Computed values

Task: estimate the PET-OMAD-S+D3(BJ) (machine-learned potential) result for C$_{10}$H$_9$NO$_2$ (P2$_1$) (at a pressure of 4 GPa) (remark: without LO-TO splitting).
Answer: top zone-centre optical mode 3147 cm-1

Task: estimate the DFT-PBEsol result for CrIr2Ni9 (P4/mmm) (remark: without LO-TO splitting).
Answer: top zone-centre optical mode 282 cm-1

Task: estimate the PET-OMAD-S (machine-learned potential) result for TiTa$_2$VC$_4$ (R3m) (remark: without LO-TO splitting).
Answer: top zone-centre optical mode 710 cm-1

Q: What does EAM (force field) give for Au2Ag3 (R-3m) (remark: without LO-TO splitting)?
A: The top zone-centre optical mode is 156 cm-1.

Task: estimate the BEEF-vdW result for Cr$_3$Au (Pm$\bar{3}$n) (remark: without LO-TO splitting).
Answer: top zone-centre optical mode 242 cm-1

Q: What does PET-MAD-S 1.6 (machine-learned potential) give for Mg2Hg3Te5 (I-4m2) (remark: without LO-TO splitting)?
A: The top zone-centre optical mode is 271 cm-1.

Q: What does vdW-DF2 give for HfSeHBr (R3m) (remark: without LO-TO splitting)?
A: The top zone-centre optical mode is 1036 cm-1.

Task: estimate the PET-OMAD-S (machine-learned potential) result for Sn$_3$Zn$_3$Se$_4$Te$_2$ (P3m1) (remark: without LO-TO splitting).
Answer: top zone-centre optical mode 209 cm-1

Task: estimate the DFT-PBEsol result for TiIrGe (P-62m) (remark: without LO-TO splitting).
Answer: top zone-centre optical mode 300 cm-1

Q: What does GFN1-xTB (tight binding) give for a 2D sheet of WMoS$_3$Se (-1% in-plane uniaxial strain perpendicular to the shortest lattice vector) (remark: without LO-TO splitting)?
A: The top zone-centre optical mode is 421 cm-1.

Task: estimate the PET-OMat-S (machine-learned potential) result for Ru$_2$AgCu$_3$ (Amm2) (remark: without LO-TO splitting).
Answer: top zone-centre optical mode 223 cm-1

Q: What does DFT-r2SCAN give for Hf$_2$Rh$_6$C (Fm$\bar{3}$m) (remark: without LO-TO splitting)?
A: The top zone-centre optical mode is 576 cm-1.

Q: What does PET-MAD-S 1.6 (machine-learned potential) give for Mg4Hg2STe5 (P3m1) (remark: without LO-TO splitting)?
A: The top zone-centre optical mode is 266 cm-1.

Q: What does Stillinger-Weber (force field) give for Cd$_2$ZnS$_2$Se (P3m1) (at a pressure of 4.5 GPa) (remark: without LO-TO splitting)?
A: The top zone-centre optical mode is 448 cm-1.

In experiments on CdS (F-43m), the highest zone-centre phonon is 246 cm⁻¹ (film, 4.1 nm, 100 K, in situ resonant Raman).
Q: What does DFT-PBEsol give for CdS (P3m1) (remark: without LO-TO splitting)?
A: The top zone-centre optical mode is 297 cm-1.

Task: estimate the PET-OMat-S (machine-learned potential) result for YTi$_2$BiO$_6$ (I4mm) (remark: without LO-TO splitting).
Answer: top zone-centre optical mode 795 cm-1

Task: estimate the DFT-PBEsol result for CrIr$_2$Zn (P4/mmm) (remark: without LO-TO splitting).
Answer: top zone-centre optical mode 298 cm-1

Q: What does SevenNet-l3i5 (machine-learned potential) give for CaRhPtSi$_2$ (I$\bar{4}$m2) (remark: without LO-TO splitting)?
A: The top zone-centre optical mode is 367 cm-1.

Task: estimate the PET-OMat-S (machine-learned potential) result for CaAl$_2$Se$_2$S$_2$ (P$\bar{4}$) (remark: without LO-TO splitting).
Answer: top zone-centre optical mode 464 cm-1

Task: estimate the DFT-PBEsol result for Pt$_3$Ag$_2$Cu$_2$ (C2/m) (remark: without LO-TO splitting).
Answer: top zone-centre optical mode 200 cm-1

Q: What does SevenNet-0 (machine-learned potential) give for Mg2AgGaSeO3 (Cm) (remark: without LO-TO splitting)?
A: The top zone-centre optical mode is 574 cm-1.

Task: estimate the DFT-PBEsol result for RbIrS$_2$ (P6$_3$/mmc) (remark: without LO-TO splitting).
Answer: top zone-centre optical mode 344 cm-1

Task: estimate the SevenNet-l3i5 (machine-learned potential) result for CrNb$_9$ (P4/mmm) (remark: without LO-TO splitting).
Answer: top zone-centre optical mode 234 cm-1

Task: estimate the DFT-PBEsol result for SrCu2CdSb2 (P-3m1) (remark: without LO-TO splitting).
Answer: top zone-centre optical mode 163 cm-1

Task: estimate the PET-OMat-S (machine-learned potential) result for Fe2Co7 (P-62m) (remark: without LO-TO splitting).
Answer: top zone-centre optical mode 284 cm-1

Task: estimate the PET-OMat-S (machine-learned potential) result for Sr2Pd4Si3 (I-4m2) (remark: without LO-TO splitting).
Answer: top zone-centre optical mode 354 cm-1

Q: What does PET-OMat-S (machine-learned potential) give for La$_2$W$_2$C$_3$ (C2/m) (remark: without LO-TO splitting)?
A: The top zone-centre optical mode is 697 cm-1.

When CO2 (alpha-CO2 (cubic), Pa-3) is measured, the highest zone-centre phonon is 2344 cm⁻¹ (film, 65 K, infrared transmission spectroscopy).
Q: What does CHGNet 0.3.0+D3(BJ) (machine-learned potential) give for CO$_2$ (Pbcn) (remark: without LO-TO splitting)?
A: The top zone-centre optical mode is 2320 cm-1.

Task: estimate the PET-OMat-S (machine-learned potential) result for TaMnPt$_2$ (I4/mmm) (remark: without LO-TO splitting).
Answer: top zone-centre optical mode 214 cm-1

Task: estimate the PET-OMAD-S+D3(BJ) (machine-learned potential) result for ScSiSe$_3$ (P$\bar{3}$1m) (remark: without LO-TO splitting).
Answer: top zone-centre optical mode 568 cm-1

Q: What does DFT-PBEsol give for CsScS$_2$ (P6$_3$/mmc) (remark: without LO-TO splitting)?
A: The top zone-centre optical mode is 356 cm-1.

Q: What does rVV10 give for C$_7$H$_5$F$_2$NO (P2$_1$) (at a pressure of 4 GPa) (remark: without LO-TO splitting)?
A: The top zone-centre optical mode is 3189 cm-1.